Rb3SrPu2O9 [Cm] was studied in DFT-r2SCAN, where its volume per atom equals 17 A^3/atom.
Within r²SCAN+U, MnAl2AsO8 [#65] is found to have a volume per atom of 9 A^3/atom.
PbCoTc2O8 [#12] was studied in r²SCAN+U, where its volume per atom equals 16 A^3/atom.
Within DFT-r2SCAN, SrNi10P6 [#64] is found to have a volume per atom of 13 A^3/atom. When it is measured, the volume is 13.43 Å³/atom (diffraction).
Within DFT-r2SCAN, In2SnMoO8 [#65] is found to have a volume per atom of 12 A^3/atom.
Within r²SCAN+U, CsNaFeO3 [#63] is found to have a volume per atom of 15 A^3/atom.
Within DFT-r2SCAN, Mn3Co4Ga [#139] is found to have a volume per atom of 11 A^3/atom.
Ca3Pd4P4 [#71] was studied in DFT-r2SCAN, where its volume per atom equals 18 A^3/atom.
Within r²SCAN+rVV10, C13H13AgN4O4S [P-1] is found to have a volume per atom of 10 A^3/atom.
VMn2As4 [C2/m] was studied in DFT-r2SCAN, where its volume per atom equals 18 A^3/atom.
CsPbPaS4 [Imma] was studied in r²SCAN+rVV10, where its volume per atom equals 32 A^3/atom.
Sr2Ni2Rh [#71] was studied in DFT-r2SCAN, where its volume per atom equals 21 A^3/atom.
Ir5Ga4Al [#123] was studied in DFT-r2SCAN, where its volume per atom equals 14 A^3/atom.
Within DFT-r2SCAN, YNi2Zn4 [#136] is found to have a volume per atom of 15 A^3/atom.
Within r²SCAN+rVV10, La3OsCl3 [P21/m] is found to have a volume per atom of 31 A^3/atom.
Within r²SCAN+rVV10, NaDyIn2Cl6 [#146] is found to have a volume per atom of 28 A^3/atom.